DFT results

At the r2SCAN+rVV10 level, Sn$_{4}$SbTe$_{7}$ in #164 shows a spin polarisation of the current, negative for the minority spin of 0.00 %, a root-mean-square Fermi velocity of 4.27 10⁵ m/s, a lowest plasma frequency of any direction of 2.08 eV, a resistivity times mean free path of 35.0 10⁻¹⁶ Ω m², a resistivity times mean free path, along the best axis of 31.1 10⁻¹⁶ Ω m² and a resistivity times mean free path, along the worst axis of 46.8 10⁻¹⁶ Ω m².
At the r²SCAN level, LiMnIr6 in Pmmm shows a volume of 13.7 Å³ per atom.
At the Meep, on r2SCAN level, WTa$_{7}$Ge$_{8}$As$_{8}$ in #99 shows a wire-grid extinction ratio at 365 nm of 58.8 dB and a wire-grid transmittance at 365 nm of 57 %.
According to r²SCAN, Bi$_{2}$PtCs$_{6}$ in #166 has a net magnetic moment of 0.00 μB per atom.
At the r²SCAN level, HgK$_{2}$GeTe$_{4}$(110) surface in #121 (remark: perhaps lowered by a distortion) shows a surface energy of 0.51 J/m².
According to GGA-PBEsol, Ni$_{2}$Co in #164 has a phonon-limited resistivity at 300 K along the best direction of 1.81 μΩ cm, a mean spin polarisation of a current that phonons alone scatter of 84 %, a size of the mean spin polarisation of a current that phonons alone scatter of 84 % and a largest spin polarisation along any direction of a current that phonons alone scatter of 90 %.
At the r2SCAN+U level, TaCrO$_{4}$ in #10 shows a shear modulus of 67 GPa and a Young's modulus of 177 GPa. In experiments on TaCrO4 (alloy, P42/mnm), the shear modulus is 107 GPa and the Young's modulus is 268 GPa.
According to HSE, SnCd$_{3}$Cu$_{9}$Sb$_{3}$S$_{13}$ in #1 has a computed least direct gap of 2.01 eV, a density of 4.96 g/cm³ and an energy above competing phases of 9 meV/atom.
According to r2SCAN, from the elastic constants, Mo$_{2}$VLa$_{2}$TlO$_{12}$ in #15 has a longitudinal sound speed of a polycrystal of 4.67 km/s, a shear sound speed of a polycrystal of 2.31 km/s and a Debye temperature from the elastic constants of 312 K.
At the r²SCAN level, AcTlO$_{3}$ in #11 shows a density of 8.15 g/cm³, an energy above competing phases of 31 meV/atom and a cohesive energy of 5.02 eV/atom.
According to r2SCAN, with independent particles, PtCoSi in #62 has a film's extinction coefficient k at 193 nm of 1.96, a film's refractive index n at 193 nm of 2.25 and a thickness for an optical density of 3 at 193 nm of 53 nm.
According to r2SCAN+rVV10, SnPtSe(10$\bar{1}$1) surface in #146 has a surface energy of 1.09 J/m².
At the r2SCAN+rVV10 level, InGeSe$_{3}$ in #148 shows a volume of 25.5 Å³ per atom.
At the Boltzmann equation in PET-MAD, on a structure that the potential relaxed and DFT didn't level, CaBa$_{2}$Sb$_{2}$ in #14 (temperature: 300) shows a share of the lattice thermal conductivity that is tunnelling between modes at 300 K by the Boltzmann equation in a learned potential of 20.02 %, a share of the heat-carrying phonons' scattering that is by four-phonon collisions at 300 K by the Boltzmann equation in a learned potential of 11.4 %, a free path beyond which half of the heat is carried at 300 K by the Boltzmann equation in a learned potential of 12.2 nm, a lattice thermal conductivity along a at 300 K by the Boltzmann equation in a learned potential of 0.72 W/(m K), a lattice thermal conductivity along b at 300 K by the Boltzmann equation in a learned potential of 0.58 W/(m K) and a lattice thermal conductivity along c at 300 K by the Boltzmann equation in a learned potential of 0.70 W/(m K).
At the r²SCAN level, Mo$_{2}$Ta in #63 shows a bulk modulus of 252 GPa.
At the r²SCAN level, SnCoZr in #189 shows a formation energy of -0.44 eV per atom.
According to r²SCAN, ZrCuSiAs-type MnLaAsO has a density of 6.15 g/cm³, an energy above competing phases of -174 meV/atom and a cohesive energy of 5.42 eV/atom.
According to r2SCAN+rVV10 with the gap of HSE06, with independent particles, BeB$_{10}$C$_{4}$ in #5 has a highest principal long-wave refractive index of 2.76 and an energy of the single oscillator that stands for its dispersion of 6.8 eV.
According to r2SCAN's bands fitted to HSE06's (with spin-orbit coupling), CsNaSn2Sb2 in P3m1 (temperature: 600, bands: hse06, doping: 19) has a band gap of the bands used, in HSE06 with spin-orbit coupling, negative for an overlap of 0.34 eV.
According to r²SCAN, ScGeTaN$_{4}$ in #76 has a least Grüneisen parameter of a zone-centre line above 50 cm⁻¹ of -0.73, a highest zone-centre line's Grüneisen parameter of 1.27, a highest zone-centre line's slope with pressure of 4.68 cm⁻¹ per GPa, a highest vibration at Γ, without the longitudinal shift of 818 cm⁻¹, a highest Raman-active line's slope with pressure of 4.68 cm⁻¹ per GPa and a bulk modulus under hydrostatic pressure of 222 GPa.
At the HSE level, LaBaSbTe in #160 shows a computed least direct gap of 1.32 eV, a density of 5.57 g/cm³ and an energy above competing phases of 84 meV/atom.
According to r²SCAN, PaTa2B3O12 in P-1 has a net magnetic moment of 0.00 μB per atom.
According to r2SCAN+D4, TiHfSi$_{2}$Te$_{2}$ in #99 has a shear modulus of 39 GPa and a Young's modulus of 92 GPa.
At the r²SCAN level, tetragonal TiPbO$_{3}$ shows a lattice thermal conductivity along a at 300 K by the Boltzmann equation in r2SCAN of 6.66 W/(m K), a lattice thermal conductivity along b at 300 K by the Boltzmann equation in r2SCAN of 6.66 W/(m K), a lattice thermal conductivity along c at 300 K by the Boltzmann equation in r2SCAN of 3.69 W/(m K), a free path beyond which half of the heat is carried at 300 K by the Boltzmann equation in r2SCAN of 24.0 nm, a mean lattice thermal conductivity with one isotope of each element at 300 K by the Boltzmann equation in r2SCAN of 5.69 W/(m K) and a share of the heat-carrying phonons' scattering that is by four-phonon collisions at 300 K by the Boltzmann equation in r2SCAN of 14.4 %. In the lab, TiPbO3 (P4mm) shows a thermal conductivity of 2 W/(m K) (single crystal).
According to r2SCAN+rVV10, NiPSe$_{3}$ in #12 has a formation energy of -0.28 eV per atom.
According to Meep, on r2SCAN with the gap of HSE06, Ag$_{7}$Y$_{2}$O$_{2}$Br$_{7}$Cl$_{2}$ in #139 has a wire-grid extinction ratio at 193 nm of 29.8 dB and a wire-grid transmittance at 193 nm of 28 %.
According to r2SCAN with independent particles and HSE06's gap, where absorption reaches 1 per μm, GaSe in #58 (remark: by direct transitions alone, 0.47 eV above the indirect gap) has a photon energy at which absorption reaches 1 per μm of 2.20 eV.
According to r²SCAN, FeAsP(001) surface in #31 (without spin polarization) has a surface energy of 1.60 J/m².
According to GGA-PBEsol, MoZr$_{5}$N in #227 has a shear modulus of 51 GPa and a Young's modulus of 136 GPa.
According to r²SCAN, a (011)-oriented surface of barium platinum oxide (BaPtO3) in Pnma, No. 62 has a surface energy of 0.54 J/m².
According to r²SCAN, GeSi in #164 has a bulk modulus of 84 GPa.
At the r²SCAN level, IrPS in #29 shows a shear modulus of 137 GPa and a Young's modulus of 335 GPa.